According to r2SCAN, monoclinic Tl₂Ta₂(HP₅O₁₆)(PO₄)₂ (P2₁/m) has a DOS effective mass md* of the conduction band of 5.8 m_0, a conduction band effective density of states Nc at 300 K of 3.5e+20 cm⁻³, a gap to the next-higher conduction band of 0.00 eV, an effective hole mass of 5.8 m_0, an effective hole mass for density of states calculations of 5.4 m_0 and an effective density of states in the valence band at 300 K of 3.1e+20 cm⁻³.

According to r2SCAN+rVV10, C6H12N2O2S (P-1) has an electron effective mass m* of 1.90 m_0.

At the r2SCAN level, HfZrRh2 (Cmcm) shows a DOS at the Fermi level (SOC included) of 0.37 per eV per atom and a spin-orbit-corrected cohesive energy E_coh of 6.46 eV per atom.

According to r2SCAN+rVV10, tetragonal Ra₃Mn₂S₆ (I4/mmm) has a net spin moment of 0.00 μ_B/atom.

According to r2SCAN+U, monoclinic Ba₂LaWO₆ (P2₁/c) has a single-crystal elastic constant C44 of 35.3 GPa, a single-crystal elastic constant C55 of 39.7 GPa, a single-crystal elastic constant C66 of 61.7 GPa, a single-crystal elastic constant C15 of -9.9 GPa, a single-crystal elastic constant C25 of 3.5 GPa and a single-crystal elastic constant C35 of 3.6 GPa.

At the r2SCAN+U level, monoclinic LiCrP₂O₇ (C2) shows a net spin moment of 0.00 μ_B/atom.

According to r2SCAN, rhombohedral TaV₃Ru₄ (R3̄m) has a λ_dip (reflectance) of 700 nm and a reflectivity at the dip wavelength of 57 %.

According to r2SCAN+U, monoclinic CrV₂O₆ (Pc) has an opposite-spin valence band edge below the VBM of 1.03 eV and a fully spin-polarised energy range at the bottom of the conduction band of 0.45 eV.

At the r2SCAN+rVV10 level, monoclinic CsAuI₄ (C2/c) shows a number of electrons in occupied 5p states per Cs atom of 6.0, a band center ε_5p − E_VBM of occupied Cs states of -7.24 eV, a number of electrons in occupied 5d states per Au atom of 9.5, a band center ε_5d − E_VBM of occupied Au states of -4.08 eV, a number of electrons in occupied 5p states per I atom of 5.3 and a band center ε_5p − E_VBM of occupied I states of -1.41 eV.

At the r2SCAN level, Zr4SnC2Te (P-6m2) shows an atomic volume of 18.2 Å3/atom.

At the r2SCAN level, hexagonal ScCuIn (P6̄m2) shows an absolute value of the nuclear quadrupole coupling constant of copper of 24.1 MHz, a highest NQR transition frequency for Cu of 12.1 MHz, an EFG Vzz (In) of 17.5 ×10²¹ V/m², a quadrupole asymmetry parameter for indium of 0.00, an absolute value of the nuclear quadrupole coupling constant of indium of 327 MHz and a highest NQR transition frequency for In of 54.5 MHz.

At the r2SCAN level, Rb2NaAsO4 (P21/m) shows an Eg (r2SCAN, no SOC) of 4.40 eV.

At the r2SCAN level, orthorhombic CoPd (Pmma) shows a net spin moment of 1.21 μ_B/atom. Experiment gives CoPd (alloy, Fm-3m) a saturation moment per atom of 1.165 μB (magnetic induction).

According to r2SCAN, Sc4PdIn12 (Im-3m) has a plasma frequency of 2.92 eV, an rms Fermi velocity ⟨v_F²⟩^(1/2) of 4.80 ×10⁵ m/s and a bulk resistivity × electron mean free path of 31.3 ×10⁻¹⁶ Ω m².

According to r2SCAN, orthorhombic Zr₃Fe₂Si₃ (Cmcm) has a B0 of 147 GPa.

According to r2SCAN, orthorhombic CrRh₂Al₈ (Immm) has a net spin moment of 0.00 μ_B/atom.

At the r2SCAN+U level, monoclinic Li₂MnF₅ (C2/c) shows a hole effective mass along the b axis of 10 m_0 and a hole eff. mass (3° from c) of 16 m_0.

According to r2SCAN, monoclinic La₂Ir₂In (C2/c) has a number of electrons in occupied 5s states per In atom of 1.1, an occupied In 5s band centre relative to EF of -6.03 eV, a number of electrons in occupied 5p states per In atom of 2.1 and an occupied In 5p band centre relative to EF of -2.42 eV.

At the r2SCAN+rVV10 level, BaPt2Sb2 (C2/m) shows a worst-axis ρ0λ of 25.6 ×10⁻¹⁶ Ω m².

At the r2SCAN level, tetragonal NbVAl₂ (P4/mmm) shows a λ_dip (reflectance) of 410 nm and a reflectivity at the dip wavelength of 47 %.

According to r2SCAN+rVV10, monoclinic ordered Sr₀.₅Ca₁.₅PbTe₃ (C2/m) has an enthalpy of formation of -1.45 eV per atom.

According to r2SCAN, cubic MgIr₇ (Fm3̄m) has a lightness in the CIE L*a*b* color space of 89, a CIELAB a* of 0.00, a CIE 1976 b* coordinate of 0.00 and a C* value in CIELAB color space of 0.00.

At the r2SCAN level, hexagonal Nb₄AuGaC₂ (P6̄m2) shows a λ_dip (reflectance) of 550 nm and a reflectivity at the dip wavelength of 47 %.

According to r2SCAN, rhombohedral LaRh₆Ga₁₂ (R3̄m) has an electronic DOS at the Fermi energy of 0.26 per eV per atom.

According to r2SCAN+rVV10, monoclinic Dy₃NTe₃ (P2₁/c) has a mean atoms-in-molecules (AIM) charge on Dy of 1.83 e, a mean atoms-in-molecules (AIM) charge on N of -1.79 e and a mean atoms-in-molecules (AIM) charge on Te of -1.23 e.

According to r2SCAN, tetragonal ScMg₂Zr (P4/mmm) has a μ_0M_s of 0.030 T and a P(EF) of -21 %.

At the r2SCAN+rVV10 level, orthorhombic C₁₀H₁₃Br₂N (Fdd2) shows a mean atoms-in-molecules (AIM) charge on C of 0.08 e, a mean atoms-in-molecules (AIM) charge on H of 0.06 e, a mean atoms-in-molecules (AIM) charge on N of -1.27 e and a mean atoms-in-molecules (AIM) charge on Br of -0.19 e.

According to r2SCAN, tetragonal Au₆InSn (I4/mmm) has an imaginary part of the interband dielectric function at 0.5 eV of 93, an imaginary part of the interband dielectric function at 0.75 eV of 32, an imaginary part of the interband dielectric function at 1 eV of 23, an imaginary part of the interband dielectric function at 1.25 eV of 23, an imaginary part of the interband dielectric function at 1.5 eV of 31 and an imaginary part of the interband dielectric function at 2 eV of 15.

According to r2SCAN+rVV10, orthorhombic CrSbSe₃ (Pnma) has a single-crystal elastic constant C44 of 20.9 GPa, a single-crystal elastic constant C55 of 24.2 GPa and a single-crystal elastic constant C66 of 41.2 GPa.

At the r2SCAN level, orthorhombic RbMgInF₆ (Imma) shows an E_hull of 17 meV/atom, an atomization energy per atom of 4.35 eV per atom and a theoretical density of 3.75 g/cm³.

At the r2SCAN level, tetragonal Mg₂AgGa₇ (P4̄m2) shows a plasma frequency of 5.88 eV, an rms Fermi velocity ⟨v_F²⟩^(1/2) of 10.1 ×10⁵ m/s, a bulk resistivity × electron mean free path of 14.9 ×10⁻¹⁶ Ω m², a lowest plasma frequency ωp of 3.74 eV, a maximum Drude plasma frequency of 6.69 eV and a resistivity × MFP along the best axis of 11.7 ×10⁻¹⁶ Ω m².

According to r2SCAN, Ba6Bi2Al12O27 (R3) has an atomic volume of 15.1 Å3/atom.